Computed values

Formula & Symmetry & System & Method & Remark & Result & experiment \\
\hline
LuBiO2S & P3m1 & - & DFT (LDA) & - & calculated E_gap 2.18 eV & - \\
c-trihafnium tetranitride & - & - & LC-ωPBE & - & calculated minimum vertical band gap 6.771 eV & band gap 1.8 eV (cubic (c-Hf3N4)) \\
AgH4MoNS4 & I-4 & - & B1WC & - & calculated minimum vertical band gap 2.557 eV & - \\
Hf4SnPbAs6 & I-42m & +0.8% (100) biaxial strain & DFT-PBEsol & - & E_strained − E_unstrained 2.159 meV per atom; mean in-plane stress (negative in compression) 2.095 GPa & - \\
SrInAgSe3 & Cmcm & - & DFT-r2SCAN & - & hole conductivity effective mass (directional harmonic mean) 0.695 m0 & - \\
Ti2CN & P3m1 & - & DFT-PBEsol & - & phonon-induced electrical resistivity parallel to the basal plane at 300 K 17.57 μΩ-cm; phonon contribution to the c-axis resistivity at 300 K 22.59 μΩ-cm; electron-phonon coupling constant λ 0.484; electron mean free path at 300 K 6.411 nm & - \\
CuAuZnGeSe4 & I-4 & - & PET-MAD-S 1.6 (machine-learned potential) & - & formation energy from the elements -0.33 eV per atom & - \\
ordered Hg0.5Zn0.5Se0.5Te0.5 & P3m1 & - & DFT-r2SCAN & - & V/N 29.0 Å^3/atom & - \\
lanthanum aluminum germanide (LaAlGe) & I41md & - & DFT-PBEsol & without LO-TO splitting & ω_max(Γ) 358 cm-1 & highest zone-centre phonon 353 cm⁻¹ (body-centred tetragonal, single crystal, 300 K, polarised Raman) \\
NiCuGe & Amm2 & - & DFT-PBEsol & - & V/N 13.8 Å^3/atom & - \\
LaYRhCu & Amm2 & - & DFT-PBEsol & - & V/N 21.8 Å^3/atom & - \\
SnGe5Se5Te & P3m1 & at 1.5 GPa & LDA+SOC & - & V/N 22.2 Å^3/atom & - \\
Al4NPAs2 & P-42m & -1% (001) biaxial strain & DFT-r2SCAN & - & minimum optical phonon frequency ω_min at the Γ point (imaginary modes negative) 117.0 cm-1 & - \\
HfZrAu2 & Pmmm & - & SCAN+rVV10 & - & V/N 18.7 Å^3/atom & - \\
TiMo2 & Cmcm & - & DFT-HSE06 & without LO-TO splitting & ω_max(Γ) 289 cm-1 & - \\
K2CaH3F & Immm & - & PET-MAD-S 1.6 (machine-learned potential) & - & bulk modulus B 24 GPa & - \\
SnSi3Ge4 & R3m & - & PET-MAD-S 1.6 (machine-learned potential) & - & mean phonon thermal conductivity κ_ph at a temperature of 300 K 30.68 W/mK; lattice thermal conductivity perpendicular to the c axis at 300 K 38.93 W/mK; c-axis component of the lattice thermal conductivity tensor at 300 K 14.18 W/mK; average lattice thermal conductivity of the isotopically pure crystal at 300 K 37.16 W/mK & - \\
HfNb2VC4 & P4/mmm & - & HISS & - & electronic density of states near the Fermi level (within about 0.2 eV) 0.354 states/eV per atom & - \\
ZrNi2P2 & I4/mmm & (100)-plane biaxial strain: +1%, cell clamped out of plane & PBEsol+DMFT & - & max. long-lived d moment (PM state) 0.033 μB; largest instantaneous d-shell magnetic moment 0.956 μB; quasiparticle mass enhancement 1.082 & - \\
carborundum (SiC) & C2/m & -1.2% uniaxial deformation along [100] & DFT-HSE06 & - & lattice parameter a 9.983 Å; unit-cell parameter b 3.087 Å; unit-cell parameter c 5.585 Å; mass density 3.133 g cm⁻³; average distance from each atom to its closest neighbor 1.743 Å; distance from silicon to the closest atom in its first coordination shell 1.902 Å & unstrained SiC (phase not stated): density 3180 kg/m³ \\
TiNbCoSi2 & I-4m2 & under an applied pressure of 7.5 GPa & DFT-HSE06 & - & V/N 14.6 Å^3/atom & - \\
Ba3HfSn2O9 & P-3m1 & - & vdW-DF3-opt1 & - & calculated E_gap 2.43 eV & - \\
ordered Al0.75In0.25As & P-43m & - & BLYP & doubtful & total (electronic + ionic) dielectric constant 14.1 & - \\
NaBaIrH6 & F-43m & - & DFT-PBEsol & - & formation energy from the elements -0.57 eV per atom & - \\
CsGaPH & P3m1 & - & DFT-HSE06 & - & calculated minimum vertical band gap 2.291 eV; hole conductivity effective mass (directional harmonic mean) 0.619 m0 & - \\
Cs2LiInCl6 & P-3m1 & - & DFT-PBEsol & - & total (electronic + ionic) dielectric constant 8.9 & - \\
HfSeTe & F-43m & - & PET-OMAD-S (machine-learned potential) & without LO-TO splitting & ω_max(Γ) 197 cm-1 & - \\
calcium monoaluminate (CaAl2O4) & P21/m & (001)-plane biaxial strain: +1.6%, cell clamped out of plane & rigid-ion Morse (force field) & - & E_strained − E_unstrained 7.155 meV per atom; mean in-plane stress (negative in compression) 6.740 GPa & - \\
Pd4AgAu3 & R-3m & - & DFT-r2SCAN & - & formation energy from the elements -0.09 eV per atom & - \\
BaScPdCd & R3m & - & DFT-r2SCAN & - & minimum optical phonon frequency ω_min at the Γ point (imaginary modes negative) 64.56 cm-1 & - \\
B5N2P2Sb & R3m & - & N12 & doubtful: it relaxed to a cell whose proportions differ from the given one's by over 8% & electronic density of states near the Fermi level (within about 0.2 eV) 0.090 states/eV per atom & - \\
α-SnS & Pnma & -2.4% biaxial strain in the (010) plane & MACE-MPA-0 (machine-learned potential) & - & E_strained − E_unstrained 3.115 meV per atom; mean in-plane stress (negative in compression) -0.864 GPa & - \\